BaMgO2 (P4/nmm) by MACE-MPA-0 (machine-learned potential) (remark: without LO-TO splitting) => maximum zone-center phonon frequency (no LO-TO splitting) 500 1/cm
rhombohedral Se (R-3) by vdW-DF3-opt2 (remark: without LO-TO splitting) => maximum zone-center phonon frequency (no LO-TO splitting) 207 1/cm [measured: Se (P3221): highest zone-centre phonon = 237 cm⁻¹ (Raman-active A1 mode)]
LiInSnTe3Se (P1) by PBE0-1/3 (remark: without LO-TO splitting) => maximum zone-center phonon frequency (no LO-TO splitting) 315 1/cm
In3AlP2As2 (Amm2), +1.5% [001] uniaxial strain, lateral dimensions fixed by PBEsol (remark: without LO-TO splitting) => maximum zone-center phonon frequency (no LO-TO splitting) 355 1/cm
YAu2Si2 (I4/mmm) by optPBE-vdW (remark: without LO-TO splitting) => maximum zone-center phonon frequency (no LO-TO splitting) 471 1/cm
BeAg2PbS4 (I-4) by r2SCAN (remark: without LO-TO splitting) => maximum zone-center phonon frequency (no LO-TO splitting) 505 1/cm
Ta4C3Si (Pmm2) by PBEsol (remark: without LO-TO splitting) => maximum zone-center phonon frequency (no LO-TO splitting) 629 1/cm
Hg2Zn2STe2Se (Pm) by Stillinger-Weber (force field) (remark: without LO-TO splitting) => maximum zone-center phonon frequency (no LO-TO splitting) 397 1/cm